Simulation summary

1. rock salt tin(II) telluride in Fm$\bar{3}$m, (001)-plane biaxial strain: +3%: PBEsol volume 32.9 Å³/atom; vs experimental value: unstrained SnTe (Fm-3m): volume 31.45 Å³/atom (diffraction)
2. orthorhombic lanthanum tantalate, (001)-plane biaxial strain: +1.5%: LDA volume 13.3 Å³/atom; vs experimental value: unstrained LaTaO4 (Cmc21): volume 13.61 Å³/atom (diffraction)